DFT results

Al₃BAs₄ (11-20) [#160], 9.6 Å thin film by HSE06 => calculated band gap 1.17 eV
Ga₃PAsSb [#156], neutral arsenic vacancy (VAs), 24-atom supercell, referenced to the pure elements by PBE => formation enthalpy 2.63 eV
Th₂Ag (101) [#140], 4.5 Å thin film by PET-MAD-S 1.6 (machine-learned potential) => specific surface energy 1.23 J/m2
Sn₃SiS₈ [#5] by PET-OMat-S (machine-learned potential) => formation energy from the elements -0.37 eV/atom
AuGa (100) [#62], 12.4 Å thin film by PBE => specific surface energy 0.72 J/m2
MgSiO₃ (magnesium metasilicate), slab cut parallel to the (100) plane, around 12 Å in thickness, indices relative to the ordered structure's axes, outermost O exchanged for S by r²SCAN+D3(BJ) => calculated band gap 3.08 eV
In₃NPAs [#156], neutral arsenic vacancy (VAs), 24-atom supercell, referenced to the pure elements by MACE-MPA-0 (machine-learned potential) => formation enthalpy 1.16 eV
InGaN₂ [#122] by PBEsol+D3(BJ) => calculated width of the largest electronic gap close to EF 0.416 eV, calculated HOMO-LUMO gap 0.416 eV [measured: In0.5Ga0.5N (alloy, wurtzite, P63mc): band gap = 1.75 eV (film, 295 K, optical absorption)]
WMo₃S₃Te₅ [#8], neutral molybdenum vacancy (VMo) (site 1 of 3), 24-atom supercell, referenced to the pure elements by MACE-MPA-0 (machine-learned potential) (remark: doubtful: it includes the strain energy of another functional's geometry) => formation enthalpy 2.92 eV
GaAl₂SbAs₂ (100) [#119], 8.4 Å thin film by PBE => calculated band gap 0.86 eV
NbNiSi [F-43m], Mn substituting for Nb, 1 in 8 by PBEsol => lattice parameter along the a axis 5.599 angstrom, ⟨dNN⟩ (dopant site, 4-fold coordination) 2.440 angstrom, change in cell volume per atom -0.827 %
InGaSb₂ [#160], lead on the gallium site (PbGa) (site 1 of 2), 25% Pb doping by PBE => lattice parameter along the a axis 4.597 angstrom, length of lattice vector c 45.83 angstrom, ⟨dNN⟩ (dopant site, 4-fold coordination) 3.015 angstrom, change in cell volume per atom 5.048 %